Simulation summary

Fe4N3 in R-3m
functional: r2SCAN meta-GGA
largest atomic moment: 2.97 μB
magnetisation: 0.00 T
size of the spin polarisation at Fermi level: 0.0 %
lead of parallel spins over the best other order: -314 meV per magnetic atom

Sc2Ni2Pb in P4/mbm
functional: r2SCAN meta-GGA
formation energy: -0.48 eV per atom

Y2AlCrO6 in P2_1/c
functional: a test of r2SCAN+U's magnetic order (no splitting calculated)
mean altermagnetic splitting in HSE06: 0.000 eV

GeS2 in I-42d
functional: DD-RSH-CAM with spin-orbit coupling
computed excess of the least direct gap over the band gap by DD-RSH-CAM: 0.13 eV

Tl2CdO2 in P-3m1
functional: r2SCAN+rVV10
computed least direct gap: 1.46 eV

MnAsTe in P2_13
functional: r2SCAN meta-GGA
density: 6.15 g/cm³
cohesive energy: 3.10 eV/atom
states at Fermi level: 0.29 per eV per atom

BaAg2P4 in Fddd
functional: r2SCAN meta-GGA
formation energy: -0.34 eV per atom

VBr2 in Fd-3m
functional: r2SCAN+U
volume: 26.5 Å³ per atom

ordered Ba0.5Sr0.5Te in Fm-3m
functional: GGA-PBE
volume: 36.1 Å³ per atom

Lu4Bi3 in I-43d
functional: r2SCAN+rVV10
volume: 27.2 Å³ per atom

YB6 in Pm-3m
functional: GGA-PBE
shear modulus: 77.9 GPa
Young's modulus: 203 GPa
measured: Young's modulus 383 GPa

VReBr6 in P-62m
functional: r2SCAN+U+rVV10
formation energy: -0.69 eV per atom

Nd2O2Te in I4/mmm
functional: GGA-PBE
volume: 21.6 Å³ per atom
measured: volume 20.75 Å³/atom (diffraction)

EuIr6B4 in P6/mmm
functional: r2SCAN meta-GGA
net magnetic moment: 0.00 μB per atom

CsBaF3 in R3c
functional: HSE06 hybrid DFT
computed least direct gap: 7.60 eV
density: 4.30 g/cm³
energy above competing phases: 40 meV/atom

GdFe2Si2 in I4/mmm
functional: r2SCAN meta-GGA
net magnetic moment: 2.42 μB per atom